CsBrCl6 [C2/m]; RS-DDH; theoretical smallest direct gap 3.847 eV
Ag2TiBr6 [R-3]; vdW-DF-C09; theoretical smallest direct gap 0.967 eV
BaCa2MgSnSiO8 [P3]; r2SCAN; theoretical smallest direct gap 3.960 eV
Na2FeC5N6H4O3 [Pnnm], (001) plane strained biaxially by -3%, remaining dimensions unchanged; DSH; theoretical smallest direct gap 6.010 eV; vs experiment: unstrained Na2FeC5N6H4O3 (Pnnm): optical gap 2.5 eV (single crystal, along c, 100 K, polarized absorption)
Cu2HgTiS4 [I-42m], +0.75% axial strain in the [100] direction; PBE0; theoretical smallest direct gap 2.169 eV
Rb2AgBr7 [I4/mmm]; rSCAN; theoretical smallest direct gap 0.793 eV
α-cristobalite silicon dioxide, +4.5% shear, axes [001] and [100]; HSE06 (remark: doubtful: the cell may not be fully relaxed); theoretical smallest direct gap 7.358 eV; vs experiment: unstrained SiO2 (P42/mnm): optical gap 8.75 eV (single crystal, 290 K, optical absorption threshold)
CaCO3 [Pmmn], on the lattice of SrCO3; RS-DDH; theoretical smallest direct gap 7.814 eV
Ga2Se2Te [I4_1md], (001) in-plane biaxial strain of +0.75%; SOGGA; theoretical smallest direct gap 1.754 eV
PdSBr [C2/m], -1.5% biaxial strain in the (001) plane; vdW-DF-cx; theoretical smallest direct gap 0.730 eV
Hg2Sn2S3Te [Cm]; r2SCAN0; theoretical smallest direct gap 0.891 eV
Pb3ZrTi2O9 [P4/mmm], at p = 6 GPa; HSE06; theoretical smallest direct gap 2.735 eV
SnGe2SeTe2 [Cm], uniaxial ε_[010] = +1.5%, ε⊥ = 0; HSE06@PBE; theoretical smallest direct gap 0.786 eV
HfOSe [P4/nmm]; WC; theoretical smallest direct gap 0.827 eV
CdZnSe2 [Pna2_1]; PBE0; theoretical smallest direct gap 2.541 eV; vs experiment: CdZnSe2 (alloy, F-43m): band gap 2.1 eV (experimental value quoted from Adachi's 2009 compilation)
P2S3 [P21/m]; HSE06+D3(BJ); theoretical smallest direct gap 0.296 eV; hole mass (harmonic mean over directions) 0.041 m_e